Simulation summary

* monoclinic As2Ba6PS in P2_1/c, No. 14: r2SCAN+rVV10 volume 38.4 Å^3/atom
* cubic Br6Rb2Ru in Fm-3m, No. 225: r2SCAN+rVV10 volume 30.6 Å^3/atom
* SrZrAs2 in R3m: r2SCAN+rVV10 volume 25.0 Å^3/atom
* epsilon-Al8Fe5: r²SCAN volume 13.2 Å^3/atom
* orthorhombic CoFeMg14O16 in Pmmm, No. 47: r2SCAN+U volume 9.4 Å^3/atom
* orthorhombic Mo2Ni6P3 in Pmmn, No. 59: r²SCAN volume 11.5 Å^3/atom
* Sr2RhCuZn6 in Fm-3m: r²SCAN volume 21.1 Å^3/atom
* orthorhombic Fr2GaLi3O4 in Ibam, No. 72: r²SCAN volume 15.6 Å^3/atom
* tetragonal B2Ir5Sc2V in P4/mbm, No. 127: r²SCAN volume 13.4 Å^3/atom; vs measured: volume = 13.45 Å³/atom (diffraction)
* tetragonal Mo8Ru in I4/mmm, No. 139: r²SCAN volume 15.4 Å^3/atom
* hexagonal H9Rb2Re in P-62m, No. 189: r²SCAN volume 13.6 Å^3/atom
* orthorhombic FePt6Zn5 in Immm, No. 71: r²SCAN volume 14.2 Å^3/atom
* tetragonal Ge3Mo5 in I4/mcm, No. 140: r²SCAN volume 15.0 Å^3/atom
* monoclinic Au3PdSn4 in P2/c, No. 13: r²SCAN volume 21.7 Å^3/atom
* orthorhombic La3Ni4Sn4 in Immm, No. 71: r²SCAN volume 22.8 Å^3/atom
* orthorhombic Au6Ca5Sr in Cmmm, No. 65: r²SCAN volume 24.1 Å^3/atom